PBEsol predicts that CaIn2Si2 (space group P4mm) ((001) in-plane biaxial strain of +3%) has an out-of-plane strain normal to (001) of -1.933 %.
PBEsol predicts that NiAs-type VS (space group P6_3/mmc) has an electronic density of states near the Fermi level (within about 0.2 eV) of 0.715 states/eV per atom and a Fermi velocity averaged over the Fermi surface of 3.774 10⁵ m/s.
Vashishta (force field) gives low quartz (SiO2) (under biaxial strain of -1.5% in the (0001) plane, other dimensions fixed) (remark: without LO-TO splitting) a highest optical phonon frequency at Γ of 601 cm^-1. In experiments on unstrained SiO2 (P3221), the highest zone-centre phonon is 1157 cm⁻¹ (1.5 K, infrared reflectivity fit).
LDA predicts that ordered In1.5Al0.5O3 (space group R3) ((0001) in-plane biaxial strain of +0.8%) has a directional harmonic mean hole mass ⟨1/m_h*⟩⁻¹ of 2.849 m0.
PBEsol gives Co2FeAl (space group Cmmm) (Cmmm order with 67% unlike pairs) a formation energy of -0.31 eV atom⁻¹. In the lab, Co2FeAl (alloy, Pm-3m) shows a formation enthalpy of -90 kJ/mol (298 K, high-temperature direct synthesis calorimetry).
r²SCAN predicts that YAlO3 (space group Imma) has an average electron effective mass of 0.77 m0.
PET-OMat-S (machine-learned potential) gives Sr3SiSe (space group P3m1) (under 1 GPa pressure) a mean atomic volume of 33.7 Å³/atom.
MACE-MPA-0 (machine-learned potential) gives CaZn3O4 (space group Pm) a mean atomic volume of 13.7 Å³/atom.